Simulation summary

Calculations on a (0001) film of Cr2Mn (about 12 Å thick ({111} on the underlying cubic axes), with W for the outermost Cr) with DFT-LDA yield a net magnetic moment of 0.13 μB per atom.
Experimentally, NiPS (P213) has a volume of 14.16 Å³/atom (diffraction). With r²SCAN+rVV10, we obtain for NiPS (Pca2_1) a volume of 14.0 Å³ per atom.
Calculations on an Al_Ga center in KGaSb4 (Pnma) (site fraction 1/8) with r²SCAN yield a lattice constant a of 10.54 Å, a lattice constant b of 4.242 Å, a lattice constant c of 17.98 Å, a mean distance from the doped site to its 4 nearest neighbours of 2.692 Å and a change in volume per atom of 0.123 %.
With r²SCAN, we obtain for the (111) Sc6Ga2N surface (Fm-3m) (10.0 Å thick) a density of states within about 0.2 eV of the Fermi level of 1.068 states/eV per atom.
With PET-OMat-S (machine-learned potential), we obtain for Fe5NiIr5Ga (P1) (remark: not the ground state) a transverse speed of sound in a polycrystal of 2.948 km/s and an elastic Debye temperature of 417.2 K.
Calculations on Ge substituting for Sn in AuIn3SnSb (Pmm2) (1 in 4) with r²SCAN+D3(BJ)-ATM+SOC yield a density of states within about 0.4 eV of the Fermi level of 0.446 states/eV per atom.
With HSEsol, we obtain for the (010) Ti7Nb3 surface (C2/m) (9.2 Å thick) a density of states within about 0.2 eV of the Fermi level of 1.105 states/eV per atom.
Calculations on Mg5NiRh5P (C2/m) (intermediate pair configuration) with AM05 (remark: doubtful: it includes the strain energy of another functional's geometry) yield an interaction energy of the pair (negative for attraction) of -0.018 eV.